Computed values

| Compound | Symmetry | System | measured | Method | V/N [Å³ per atom] |
|---|---|---|---|---|---|
| ordered TiSi₀.₅Ge₀.₅O₄ | I4̄m2, #119 | - | - | DFT-r2SCAN | 10.1 |
| Sr₆AsP₂At₃ | C2/m, #12 | [100] axis strained uniaxially by +2% | - | PET-MAD-S 1.6 (machine-learned potential) | 37.5 |
| ordered In₀.₆Al₀.₄As₀.₄Sb₀.₆ | R3m, #160 | - | - | DFT-r2SCAN | 30.1 |
| CdBiAsO₅ | P1̄, #2 | (001) biaxial strain, ε = +1.5% | - | MACE-MPA-0 (machine-learned potential) | 15.8 |
| MgCuZn₂Se₄ | I4̄2m, #121 | - | - | DFT-PBEsol | 22.7 |
| Cr4CoNiB4 | Pmmm | - | - | MACE-MPA-0 (machine-learned potential) | 8.7 |
| SnBiSe₃ | R3̄, #148 | - | - | PET-OMAD-S+D3(BJ) (machine-learned potential) | 26.5 |
| TiRh₃ | Pm3̄m, #221 | (110) biaxial strain, ε = +2.4% | unstrained TiRh3 (Pm-3m): volume = 13.96 Å³/atom (diffraction) | DFT-PBEsol | 14.2 |
| ordered Mg₀.₅Zn₀.₅Co₂S₄ | F4̄3m, #216 | (111) biaxial strain, ε = -1% | - | DFT-r2SCAN | 15.9 |
| ordered ZrSi₁.₂₅Ge₀.₇₅ | Cm, #8 | - | - | DFT-HSE06 | 17.1 |
| C₁₆H₁₂N₈O₂ | P1̄, #2 | - | - | r²SCAN+D3(BJ) | 9.5 |
| BaAl₄ | I4/mmm, #139 | - | - | vdW-DF-C09 | 23.2 |
| niobium diarsenide | C2/m, #12 | - | volume = 18.01 Å³/atom (295 K, diffraction) | BEEF-vdW | 18.5 |
| C₂CuN₂Se₂ | C2/m, #12 | - | - | rVV10 | 18.2 |
| Na₆CdSn₂ | C2/m, #12 | at 2 GPa | - | DFT-PBEsol | 25.8 |
| MgLa₂TiO₆ | R3̄, #148 | - | MgLa2TiO6 (P21/c): volume = 12.10 Å³/atom (diffraction) | DFT-r2SCAN | 12.1 |
| bismuth phosphide | P2₁/m, #11 | at 0.5 GPa | - | BEEF-vdW | 28.0 |
| SbNiF₆ | R3̄, #148 | - | - | SevenNet-l3i5 (machine-learned potential) | 15.1 |
| PdNiSn₂ | P2₁/m, #11 | at 6 GPa | - | DFT-r2SCAN | 17.3 |
| GeBr₃ | R3̄, #148 | - | - | rev-vdW-DF2 | 34.7 |
| nickel antimonate | Cmmm, #65 | - | - | SevenNet-0 (machine-learned potential) | 11.7 |
| ordered Zr₀.₅Ti₂.₅S₄ | Cmmm, #65 | [001] axis strained uniaxially by -1.5% | - | DFT-PBEsol | 16.4 |
| CaRuO4 | I41/amd | - | - | DFT-PBEsol | 14.6 |
| Re₃Co | P6₃/mmc, #194 | - | - | DFT-PBEsol | 13.4 |